Calculated properties

With PET-MAD-S 1.6 (machine-learned potential), we obtain for HfSiO4 [I41/amd] (+1.2% uniaxial strain along [100]) an energy relative to the unstrained cell of 1.850 meV/atom and a uniaxial stress, positive in tension of 4.493 GPa. Calculations on Zr2PbSrO6 [I-42m] with PBEsol (remark: doubtful) yield a mean electron effective mass of 0.50 electron masses. Calculations on Pb3S2Te [Cmcm] with LDA yield a formation energy of -0.48 eV per atom. With MACE-MPA-0 (machine-learned potential), we obtain for GaZn3 [Immm] (+2% biaxial strain in the (001) plane) a volume of 16.5 Å³ per atom. Calculations on rhombohedral TiBaO3 (-1% uniaxial strain along [0001]) with PBE yield a mean electronic relative permittivity of 5.603, a long-wavelength refractive index (mean over directions) of 2.367 and a birefringence (extraordinary less ordinary index) of -0.143. When unstrained TiBaO3 (P4mm) is measured, the electronic permittivity is 5.76 (square of refractive index). When unstrained TiBaO3 (phase not stated) is measured, the refractive index is 2.4 (single crystal, at 589 nm, described as isotropic). When unstrained TiBaO3 (tetragonal, P4mm) is measured, the size of the birefringence is 0.073 (single crystal, 293 K, average of four crystals, optically negative). With LAK, we obtain for a two-dimensional crystal of InSbSTe2 (on the lattice of BiSbSTe2) (remark: doubtful) an electron affinity of 5.05 eV. Calculations on ordered In0.6Ga0.2Al0.2N [Cm] with SevenNet-l3i5 (machine-learned potential) yield a shear modulus (Hill average) of 63.75 GPa and a Young's modulus (Hill average) of 166.9 GPa. With LDA, we obtain for TaZrSiGe [Pmm2] a formation energy of -0.43 eV per atom. Calculations on TiLu2LaO6 [P3m1] with PBEsol yield a net magnetic moment of 0.10 μB per atom. With PBEsol, we obtain for InAg [P3m1] (+1.6% biaxial strain in the (0001) plane) an energy relative to the unstrained cell of 2.325 meV/atom and a mean in-plane stress, positive in tension of 1.135 GPa. Calculations on ordered Sn1.5Ge1.5N4 [Pm] with PET-OMat-S+D3(BJ) (machine-learned potential) yield a lowest optical phonon at the zone centre (negative if imaginary) of -27.84 cm⁻¹. With PET-OMAD-S (machine-learned potential), we obtain for ordered Hf0.6Zr0.4N [Immm] (-3% uniaxial strain along [010]) an energy relative to the unstrained cell of 19.46 meV/atom and a uniaxial stress, positive in tension of -18.91 GPa. Calculations on ordered Sn0.1Si0.4Ge0.5 [I-4] (+1.6% uniaxial strain along [001], other dimensions held) with LDA yield a mean electron effective mass of 0.26 electron masses. With MACE-MPA-0+D3(BJ) (machine-learned potential), we obtain for ordered Ga0.6Al0.4As0.2Sb0.8 [Cm] (-3% biaxial strain in the (001) plane) an energy relative to the unstrained cell of 13.89 meV/atom and a mean in-plane stress, positive in tension of -2.739 GPa. Calculations on CuAu-ordered Ga2PAs [P-4m2] (-1% biaxial strain in the (001) plane) with SevenNet-0 (machine-learned potential) yield a volume of 21.9 Å³ per atom. Calculations on SnPbS2 [R-3m] (+0.5% biaxial strain in the (11-20) plane) with LDA yield a volume of 23.9 Å³ per atom. Calculations on CsCl-type KI (+2.4% biaxial strain in the (110) plane, other dimensions held) with GW (G0W0@LDA) yield a calculated band gap of 5.10 eV. In experiments on unstrained KI (rocksalt, Fm-3m), the band gap is 6.2 eV. With PBEsol, we obtain for CrCdTe2 [R3m] a density of 5.541 g/cm³, a mean distance to the nearest neighbour of 2.700 Å, a lattice constant a of 4.466 Å, a lattice constant c of 21.84 Å and a mean distance from the Te site to its 4 nearest neighbours of 2.737 Å. Calculations on Al2PAs [Pmn21] with SCAN (remark: doubtful) yield a mean electron effective mass of 0.32 electron masses. With WC, we obtain for Mg5Se4Te [I-4m2] (remark: doubtful: it includes the strain energy of another functional's geometry) a formation energy of -1.13 eV per atom. Calculations on FeMoB2 [I41md] with PBEsol yield a net magnetic moment of 0.44 μB per atom. Calculations on WC-type TaC [P-6m2] with PET-OMat-S (machine-learned potential) yield a formation energy of -0.23 eV per atom. In the lab, TaC (Fm-3m) shows a formation enthalpy of -34.6 kcal/mol (298 K). With PBEsol, we obtain for ZrMg14Ca [P-6m2] a density of 2.098 g/cm³, a mean distance to the nearest neighbour of 3.126 Å, a lattice constant a of 6.491 Å, a lattice constant c of 10.23 Å and a mean distance from the Zr site to its 12 nearest neighbours of 3.170 Å. With PBEsol, we obtain for SiO2 [C2/c] (+0.8% uniaxial strain along [001]) (remark: doubtful) a hole mass (harmonic mean over directions) of 2.376 m_e. Calculations on ordered Hf0.5Ti0.5NbO4 [Cmm2] (+3% biaxial strain in the (010) plane) with LDA (remark: doubtful) yield a spin polarisation near the Fermi level of 20.66 %. With r2SCAN+D3(BJ), we obtain for TaSSe [P63mc] (at 1 GPa) a density of states within about 0.2 eV of the Fermi level of 0.780 states/eV per atom. With PET-MAD-S 1.6 (machine-learned potential), we obtain for Si3Ge2Sn [P3m1] a formation energy of 0.08 eV per atom. Calculations on hexagonal In2ZnS4 [P63mc] (-2% uniaxial strain along [1-100]) with PBE+D3(BJ) yield an energy relative to the unstrained cell of 2.198 meV/atom and a uniaxial stress, positive in tension of -1.530 GPa. With PBEsol, we obtain for ordered Ge0.5Si0.5O2 [Cmmm] (+2% biaxial strain in the (001) plane) a mean electron effective mass of 0.33 electron masses. With PBEsol, we obtain for WC-type NbN a volume of 10.6 Å³ per atom. As measured, it has a volume of 10.44 Å³/atom (diffraction). With B3LYP, we obtain for RuS2 [Pnnm] a calculated band gap of 2.18 eV. In experiments on RuS2 (pyrite, Pa-3), the band gap is 1.25 eV (n-type). Calculations on a two-dimensional crystal of YCl3 (+1.5% biaxial strain in its plane) with r2SCAN yield an ionization potential of 8.78 eV.